PBEsol predicts that the (110) facet of gamma-TiAl (slab thickness = 11.9 Å) has a mean distance to the nearest neighbour of 2.770 Å, a distance between the film's outermost nuclei of 9.834 Å and a shortest distance between two atoms of 2.759 Å. r2SCAN predicts that Fe<sub>W</sub> in TiWAl<sub>6</sub> (space group P4/mmm) (substitution level 1/4) has a substitution energy of -0.12 eV. optB88-vdW predicts that TiSe (space group P6<sub>3</sub>/mmc) has a density of states within about 0.2 eV of the Fermi level of 0.582 states/eV per atom. PBE gives Va<sub>Hg</sub><sup>0</sup> in HgIn (space group R-3m) (supercell size: 32 atoms) a mean outward shift of the defect site's first shell of neighbours of -0.037 Å and a largest shift of a host atom of 0.234 Å. LDA predicts that the (111) facet of antifluorite Ir<sub>2</sub>P (slab thickness = 16.1 Å) (remark: doubtful) has a density of states within about 0.2 eV of the Fermi level of 0.367 states/eV per atom. Measurements on bulk CuCl (F-43m) find a band gap of 3.39 eV (2 K). HSE06 gives a 2D slab of CuCl (space group P4<sub>2</sub>/ncm) (N = 3 layers) a calculated smallest direct gap of 3.782 eV. PBE gives the (11-20) facet of WC-type ZrS (space group P-6m2) (slab thickness = 5.2 Å) a work function of 3.60 eV. PBEsol gives CdCaO<sub>2</sub> (space group P-4m2) a lattice constant a of 3.748 Å and a lattice constant c of 4.741 Å. PBEsol gives a 2D slab of Al<sub>4</sub>InGaSe<sub>6</sub> (remark: doubtful: it includes the strain energy of another functional's geometry) an energy of formation of -0.62 eV per atom. PBEsol predicts that the (110) surface of Ge2N2O (space group Cmc21) (19.7 Å film) has a surface energy of 1.41 J/m². PBE predicts that Li<sub>2</sub>HfWO<sub>6</sub> (space group R3) has an energy of formation of -2.62 eV per atom. In the lab, TiO2 (TiO2 (B), C2/m) shows a band gap of 3.0 eV (n-type). HSE06 predicts that the (100) surface of TiO2(B) (space group C2/m) (11.8 Å film) has a calculated band gap of 4.38 eV.